- ordered AlP₀.₂₅As₀.₇₅ [R3m, rhombohedral], +1.5% biaxial strain in the (0001) plane: PBEsol (remark: without LO-TO splitting) maximum zone-center phonon frequency (no LO-TO splitting) 426 1/cm
- ordered Pb₂Mo₀.₅W₀.₅CrO₆ [I4/mmm, tetragonal]: PBE (remark: not the ground state; doubtful) mean atomic volume 12.7 Å3/atom
- Mn₂Fe₃ [Fmmm, orthorhombic], -3.6% biaxial strain in the (001) plane, other dimensions held: MEAM (force field) energy difference ΔE with respect to the unstrained lattice 41.76 meV/atom, average of the two in-plane principal stresses (tension taken as positive) -17.14 GPa
- ZnGe₂SnO₅ [P3m1, trigonal]: rVV10 mean atomic volume 15.1 Å3/atom
- ordered TiS₀.₅Se₁.₅, nanosheet: LDA mean distance to the closest neighbouring atom 2.457 Å, thickness t measured between outermost atomic centres 3.125 Å, a-axis lattice constant 6.810 Å, ⟨d⟩ from the Ti site to its 6 NNs 2.480 Å
- ZrNbTa₂Si₂ [Amm2, orthorhombic], at 6 GPa: r²SCAN a-axis lattice constant 4.553 Å, unit-cell parameter b 3.575 Å, lattice constant c 12.23 Å, crystallographic density Dx 10.05 g cm⁻³, mean distance to the closest neighbouring atom 2.580 Å
- CuPt [P4/mmm, tetragonal], at 6 GPa: PBE mean atomic volume 13.5 Å3/atom
- α-NaOH [Cmcm], started as P21/m: PBEsol ΔHf -1.37 eV/atom [measured: formation enthalpy = -425 kJ/mol (rhombic, 298 K)]
- ordered PbSe₀.₅Te₀.₅ [R-3m, rhombohedral], +1% biaxial strain in the (0001) plane: LDA energy difference ΔE with respect to the unstrained lattice 1.410 meV/atom, average of the two in-plane principal stresses (tension taken as positive) 0.759 GPa
- ordered Hf₀.₅Zr₀.₅O₂ [Pc, monoclinic], at 4 GPa: r²SCAN CBM effective mass 1.40 m_0
- cadmium(II) chloride [R-3m, rhombohedral]: PBE+D3(BJ) static εr 7.0
- Pd [Fm-3m]: PBE average DOS within approximately ±0.2 eV of the Fermi level 2.228 states/eV per atom, mean carrier speed at the Fermi energy 2.755 10⁵ m/s, G_Hill 45.98 GPa, Young's modulus E in the Hill approximation 126.4 GPa, C11 200.6 GPa, C12 150.8 GPa [measured: shear modulus = 44 GPa (fcc), Young's modulus = 124 GPa (298 K), C11 = 224 GPa (fcc), C12 = 176.1 GPa (0 K, low-temperature limit)]
- BaMnGe [P4/nmm, tetragonal], -0.8% biaxial strain in the (001) plane: CHGNet 0.3.0 (machine-learned potential) mean atomic volume 30.4 Å3/atom [measured: unstrained BaMnGe (P4/nmm): volume = 26.93 Å³/atom (diffraction)]
- BiNbAs2Cl2 [P-6m2]: PBE+D3(BJ) average DOS within approximately ±0.2 eV of the Fermi level 0.551 states/eV per atom
- antiperovskite Cr₃GaN: PET-OMat-S (machine-learned potential) (remark: without LO-TO splitting) maximum zone-center phonon frequency (no LO-TO splitting) 644 1/cm
- ordered Hf₀.₂₅Zr₀.₇₅O₂ [P-42m, tetragonal], -2% biaxial strain in the (110) plane: PBEsol a-axis lattice constant 5.057 Å, lattice constant c 5.061 Å, crystallographic density Dx 7.448 g cm⁻³, mean distance to the closest neighbouring atom 2.064 Å
- ordered Cd₀.₅Hg₀.₂₅Zn₀.₂₅S [P3m1, trigonal], P3m1 order with 40% unlike pairs: PBEsol a-axis lattice constant 4.040 Å, lattice constant c 13.33 Å, crystallographic density Dx 5.456 g cm⁻³, mean distance to the closest neighbouring atom 2.451 Å
- W2GeSi3 [Amm2], -1.5% biaxial strain in the (001) plane: PBEsol a-axis lattice constant 4.500 Å, unit-cell parameter b 4.501 Å, lattice constant c 7.960 Å, crystallographic density Dx 10.80 g cm⁻³, mean distance to the closest neighbouring atom 2.594 Å, shortest Si–neighbor distance in the first coordination shell 2.581 Å
- Ba₂PbTiO₆ [Fm-3m, cubic]: SevenNet-l3i5+D3(BJ) (machine-learned potential) polycrystalline longitudinal sound velocity 5.872 km/s, shear sound speed (polycrystalline) 3.326 km/s, Debye temperature derived from elastic moduli 452.0 K
- MoSiC₂ [P3m1, trigonal], +3% biaxial strain in the (10-10) plane: r2SCAN+SOC (remark: doubtful: the average over energy may be far from the value at the Fermi level itself, and can even change the other way) average DOS within approximately ±0.2 eV of the Fermi level 0.288 states/eV per atom
- ordered In₀.₅Al₀.₅N [P3m1, trigonal], +2% biaxial strain in the (0001) plane: PBE+D3(BJ) mean atomic volume 13.4 Å3/atom
- Eu₃Ga₂Al₃ [P6₃/mmc, hexagonal]: PBE+U max. atomic spin moment ms 6.760 μ_B
- Zr₂CN [R-3m, rhombohedral]: PBEsol crystallographic density Dx 7.036 g cm⁻³, mean distance to the closest neighbouring atom 2.306 Å, a-axis lattice constant 3.265 Å, lattice constant c 15.99 Å, ⟨d⟩ from the Zr site to its 6 NNs 2.308 Å
- α-cristobalite germania: PBEsol G_Hill 23.43 GPa, Young's modulus E in the Hill approximation 49.23 GPa, C11 42.08 GPa, C12 1.91 GPa, C13 9.02 GPa [measured: GeO2 (amorphous): shear modulus = 18.7 GPa (glass, listed for glass transition range); GeO2 (amorphous, glass): Young's modulus = 43.3 GPa]